DFT results

Within rSCAN, cubic AlLiScZn (#216) is found to have an atomic volume of 16.0 Å^3/atom.
Within HSE12s+SOC, paratellurite (tellurium dioxide) is found to have a theoretical minimum vertical band gap of 4.224 eV. As measured, it has a smallest direct gap of 3.79 eV (alpha-TeO2 (paratellurite), powder, diffuse reflectance spectroscopy).
rock-salt lead(II) selenide (#225) ((110) plane strained biaxially by -1.2%) was studied in PET-OMAD-S (machine-learned potential), where its atomic volume equals 28.0 Å^3/atom. Experiment gives unstrained PbSe (Fm-3m) a volume of 28.45 Å³/atom (120 K, diffraction).
Within PBEsol, monoclinic ZrMo2O8 (zirconium molybdate) (#15) (-0.8% strain applied along the [010] axis) is found to have a lowest optical phonon frequency at Γ (imaginary shown as negative) of 61.90 cm⁻¹, a one-third of the trace of the high-frequency dielectric tensor of 4.991 and a long-wavelength refractive index n∞ averaged over polarisation directions of 2.234.
Within HSE12s, tetragonal CaLi2OTe (#123) (in the unit cell of Li2CaOSe) is found to have a theoretical bandgap of 2.42 eV.
Within MACE-MPA-0 (machine-learned potential), tetragonal Al2HfMn3 (#123) (shear strain of +3.6% between the [100] and [001] directions) is found to have a strain energy Es of 5.308 meV/atom and a shear component of the stress tensor of 3.308 GPa.
rhombohedral Al2CO (aluminum monoxycarbide) (#166) was studied in r2SCAN, where its atomic volume equals 9.9 Å^3/atom.
TaZn3 (P-6m2) (on the lattice of TaAu3) was studied in PBEsol, where its density of states N(E) averaged over approximately EF ± 0.2 eV equals 0.547 states/eV per atom, its Fermi velocity averaged over the Fermi surface equals 5.091 10⁵ m/s, its isotropically averaged Drude plasma energy equals 5.157 eV, its in-plane Drude plasma frequency equals 5.753 eV, its ħω_p,c equals 3.687 eV and its directionally averaged resistivity–mean free path product equals 11.51 10⁻¹⁶ Ω m².
Within SOGGA, MoSi2-type AlAu2 is found to have a density of states N(E) averaged over approximately EF ± 0.2 eV of 0.238 states/eV per atom and a Fermi velocity averaged over the Fermi surface of 11.46 10⁵ m/s.
Within r2SCAN, theta-aluminum oxide (#12) is found to have a lowest optical phonon frequency at Γ (imaginary shown as negative) of 197.6 cm⁻¹, a one-third of the trace of the high-frequency dielectric tensor of 2.973 and a long-wavelength refractive index n∞ averaged over polarisation directions of 1.724. Measurements on Al2O3 (R-3c) find an electronic permittivity of 3.1 (single crystal, 300 K). Measurements on Al2O3 (phase not stated) find a refractive index of 1.76 (mean index).
Within PBEsol, hexagonal Cu2GaInTi2 (#187) (in the unit cell of Ti2Pd2InGa) is found to have a phonon-limited basal-plane resistivity at room temperature of 129.5 uOhm cm, a ρph(300 K) along c of 19.18 uOhm cm, a λ of 0.575 and a 300 K electron mean free path of 2.592 nm.
Within AM05, rhombohedral As4BGa3 (#160) (remark: doubtful: the gap is so narrow that the bands may be crossed or inverted) is found to have a theoretical bandgap of 0.08 eV.
monoclinic InNaSTe (#9) was studied in r2SCAN+SOC, where its atomic volume equals 31.8 Å^3/atom.
Within HSE06, AlNbO4 (Pnc2) is found to have a theoretical density of 5.078 g/cm3, an average nearest-neighbour interatomic distance of 1.882 angstrom, an a-axis length of 4.809 angstrom, a lattice parameter b of 4.585 angstrom, a lattice constant c of 5.455 angstrom and an avg. NN distance at the Al site (6 neighbors) of 1.930 angstrom.
trigonal Ir3Sc2Zn (#164) was studied in PET-OMat-S (machine-learned potential), where its enthalpy of formation equals -0.75 eV/atom.
tetragonal LaRuSi (#129) was studied in vdW-DF3-opt2, where its density of states N(E) averaged over approximately EF ± 0.4 eV equals 0.694 states/eV per atom.
rhombohedral Pb4S5Sn (#166) was studied in HSE06, where its theoretical bandgap equals 0.58 eV. Experimentally, Pb0.8Sn0.2S (alloy, Pnma) has a band gap of 1.22 eV (295 K, diffuse reflectance).
Zn6Ta3VO16 (Cm) was studied in r2SCAN (remark: doubtful), where its directionally averaged hole effective mass (harmonic mean) equals 2.212 m_e.
tetragonal CoPtZnZr (#119) was studied in optB88-vdW, where its magnetization M equals 0.25 μB/atom.
tetragonal OPYZn (#129) was studied in HSE06, where its theoretical bandgap equals 2.04 eV.
Within MS-B86bl, RbK4CuO2S (P4/mmm) is found to have a theoretical bandgap of 1.65 eV.
Within r2SCAN+D3(BJ), triclinic AlCl7Se (#1) (under an applied pressure of 8 GPa) is found to have a longest Se–neighbour distance in the first coordination sphere of 2.161 angstrom and a relative volume variation of -23.23 %.
Within HSE06, Ga5AlAs4Sb2 (Pmm2) is found to have a theoretical minimum vertical band gap of 0.861 eV, a directionally averaged hole effective mass (harmonic mean) of 0.236 m_e, a modulus of rigidity (Hill average) of 42.01 GPa, a Young's modulus (Voigt–Reuss–Hill average) of 103.8 GPa, a ν_VRH of 0.236 and a hardness (Vickers, empirical estimate) of 6.344 GPa.
orthorhombic BaO3 (#41) (under an applied pressure of 2.5 GPa) was studied in optB88-vdW, where its lowest optical phonon frequency at Γ (imaginary shown as negative) equals 31.30 cm⁻¹.
cubic IrSr2 (#225) was studied in LDA (remark: doubtful: the average over energy may be far from the value at the Fermi level itself, and can even change the other way), where its density of states N(E) averaged over approximately EF ± 0.2 eV equals 0.843 states/eV per atom.
Within HSE06, cubic Cu4PdSn (#216) (remark: without LO-TO splitting) is found to have a highest phonon wavenumber at q = 0 (without LO–TO splitting) of 316 cm⁻¹.
beta-lithium nitride was studied in r2SCAN, where its enthalpy of formation equals -0.49 eV/atom. In the lab, Li3N (P6/mmm) shows a formation enthalpy of -164 kJ/mol.
Al5N2P2As (R3m) was studied in HSE06, where its theoretical bandgap equals 0.00 eV.
tetragonal Hg4PbSe4Te (#119) was studied in r2SCAN (remark: doubtful: the gap is so narrow that the bands may be inverted), where its directionally averaged hole effective mass (harmonic mean) equals 0.114 m_e.
trigonal HfIn3Ti2 (#164) was studied in PBEsol, where its density of states N(E) averaged over approximately EF ± 0.2 eV equals 0.872 states/eV per atom, its modulus of rigidity (Hill average) equals 31.31 GPa, its Young's modulus (Voigt–Reuss–Hill average) equals 84.91 GPa, its elastic constant C11 equals 159.2 GPa, its elastic constant C12 equals 109.5 GPa and its elastic constant C13 equals 40.36 GPa.
Within MACE-MPA-0 (machine-learned potential), tetragonal AgLaSi (#109) (remark: without LO-TO splitting) is found to have a highest phonon wavenumber at q = 0 (without LO–TO splitting) of 259 cm⁻¹.
Within PET-MAD-S 1.6 (machine-learned potential), Na2AgPO4 (I-42m) is found to have a lowest optical phonon frequency at Γ (imaginary shown as negative) of 64.68 cm⁻¹, a lattice thermal conductivity at room temperature, averaged over x, y and z of 1.706 W/mK, a lattice thermal conductivity κ⊥ (normal to c) at room temperature of 1.786 W/mK, a c-axis phonon thermal conductivity κph at room temperature of 1.547 W/mK and a mean κ_lat of the monoisotopic crystal at room temperature of 1.707 W/mK.